Within HSE03, a 2D sheet of ZrSSe is found to have a calculated band-gap energy of 1.16 eV.
Within HSE06@PBE, KTaO3 [Pm-3m] is found to have a calculated band-gap energy of 3.85 eV. In the lab, it shows a band gap of 3.6 eV (n-type).
A 2D sheet of GeSe (+3% in-plane biaxial strain) was studied in PET-OMat-S (machine-learned potential) (remark: doubtful: it relaxed to a cell whose proportions differ from the given one's by over 8%), where its lowest Γ-point phonon frequency excluding acoustic modes (imaginary reported as negative) equals 69.52 cm-1.
Ta3CN2 [Amm2] (+2.4% uniaxial strain parallel to [100]) was studied in MS2 (remark: doubtful: the average over energy may be far from the value at the Fermi level itself, and can even change the other way), where its density of states within about 0.2 eV of the Fermi energy equals 0.225 states/eV per atom.
SnSi3O8 [C2] (ε_biax = +2% in the (001) plane) was studied in rigid-ion Morse (force field), where its atomic volume equals 15.5 A^3/atom.
Within DFT (LDA), Sr2ScTaO6 [P4/mmm] (under +3.6% shear between [110] and [001]) (remark: doubtful) is found to have an electron effective mass m* of 0.40 m_0.
Within DFT-PBEsol, Ni2InSb [P21] (P = 3 GPa) is found to have a density of states within about 0.2 eV of the Fermi energy of 0.446 states/eV per atom.
Ga3AlO6 [R3] (uniaxial strain ∥ [0001]: +1.5%, transverse dimensions constant) was studied in DFT-PBEsol, where its average nearest-neighbor distance ⟨dNN⟩ equals 1.916 angstrom, its d_min(O–first shell) equals 1.891 angstrom and its distance from oxygen to the furthest atom in its first coordination sphere equals 2.111 angstrom.
LaMnGa2 [P4/mmm] (-2.4% biaxial strain in the (001) plane) was studied in DFT-PBEsol, where its magnetic moment equals 0.77 μ_B/atom.
Ba2MnFeO6 [P4/mmm] was studied in DFT-PBE, where its density of states within about 0.2 eV of the Fermi energy equals 0.297 states/eV per atom, its spin polarization near the Fermi level equals 59.40 % and its maximum spin magnetic moment on a single atom equals 2.986 μB.
Within DFT-PBEsol, Pt2Ru2GeSi3 [Pm] (ε_biax = +3% in the (001) plane) is found to have an atomic volume of 14.9 A^3/atom.
Within rev-vdW-DF2, WC [P63mc] (keeping the WN lattice) (remark: doubtful) is found to have a density of states within about 0.2 eV of the Fermi energy of 0.220 states/eV per atom.
NbWS3Te [P3m1] (ε_biax = -1.6% in the (0001) plane) was studied in PBE+D3(BJ), where its a equals 3.259 angstrom, its unit-cell parameter c equals 12.31 angstrom, its mass density equals 7.340 g/cc, its average nearest-neighbor distance ⟨dNN⟩ equals 2.480 angstrom, its d_min(Te–first shell) equals 2.716 angstrom and its distance from tellurium to the furthest atom in its first coordination sphere equals 2.716 angstrom.
Within DFT-r2SCAN, Ca4Ga2Mn2O11 [P4/mmm] (remark: not the ground state) is found to have a magnetic moment of 0.32 μ_B/atom.
GeSi2O6 [C2] was studied in DFT-PBEsol, where its calculated band-gap energy equals 4.52 eV.
Within MACE-MPA-0 (machine-learned potential), TaNb3CO3 [R3m] (remark: without LO-TO splitting) is found to have a highest optical phonon frequency at Γ of 588 cm-1.
Ba2LaRuO6 [R-3] was studied in SevenNet-l3i5 (machine-learned potential), where its atomic volume equals 16.1 A^3/atom. In experiments on Ba2LaRuO6 (P-1), the volume is 15.59 Å³/atom (diffraction).
ZrSi5C6 [P3m1] was studied in PET-OMAD-S (machine-learned potential) (remark: without LO-TO splitting), where its highest optical phonon frequency at Γ equals 885 cm-1.
ilmenite-type MnSnO3 (ε_biax = +1.5% in the (0001) plane) was studied in mBJ, where its calculated Eg (direct) equals 1.583 eV.
Hf3Pb3C4Ge2 [P3m1] was studied in r²SCAN+rVV10, where its atomic volume equals 19.7 A^3/atom.
Within DFT (LDA), PtNiGe2 [Pmc21] is found to have a density of states within about 0.2 eV of the Fermi energy of 0.285 states/eV per atom.
SnSi7 [P-43m] (+1% biaxial strain in (001), no Poisson relaxation) was studied in DFT-PBE, where its lowest Γ-point phonon frequency excluding acoustic modes (imaginary reported as negative) equals 100.3 cm-1.
ScNbN2I2 [P-6m2] was studied in DFT-PBEsol, where its atomic volume equals 19.3 A^3/atom.
Within DFT-PBEsol, GaAl [Cm] (under +6.75% shear between [001] and [010]) is found to have a calculated band-gap energy of 0.00 eV.
Within DFT-PBE, CoAu2InSn [P3m1] is found to have a spin polarization near the Fermi level of -55.33 % and a maximum spin magnetic moment on a single atom of 1.640 μB.
Within PET-OMat-S (machine-learned potential), Pt4CoAl3 [P3m1] is found to have a ΔEf of -0.55 eV/atom.
Within DFT (LDA), MgSnN2 [P3m1] is found to have a ΔEf of -0.51 eV/atom.
Within DFT-PBEsol, In3GaP3Sb [Pmm2] (+2.25% shear strain between [001] and [100]) is found to have an E(ε) − E(0) of 1.605 meV/atom and a shear stress τ of 0.883 GPa.
Ag2H2OSe [Pm] (under +3% shear between [010] and [100]) was studied in DFT (LDA) (remark: doubtful: the gap is so narrow that the bands may be crossed or inverted), where its calculated band-gap energy equals 0.06 eV.
Within DFT-PBE, AuAg2In [Fm-3m] (P = 3 GPa) is found to have an atomic volume of 18.4 A^3/atom.
A 2D sheet of ZrSnTe4 (+1.6% uniaxial strain along the shortest lattice vector) was studied in DFT (LDA), where its a equals 3.943 angstrom, its b lattice parameter equals 7.060 angstrom, its average nearest-neighbor distance ⟨dNN⟩ equals 2.878 angstrom, its thickness between the outermost atoms equals 3.530 angstrom, its d_min(Zr–first shell) equals 2.867 angstrom and its distance from zirconium to the furthest atom in its first coordination sphere equals 2.870 angstrom.
Within r²SCAN+D3(BJ)-ATM, LiAlTe2 [Amm2] is found to have an atomic volume of 26.6 A^3/atom.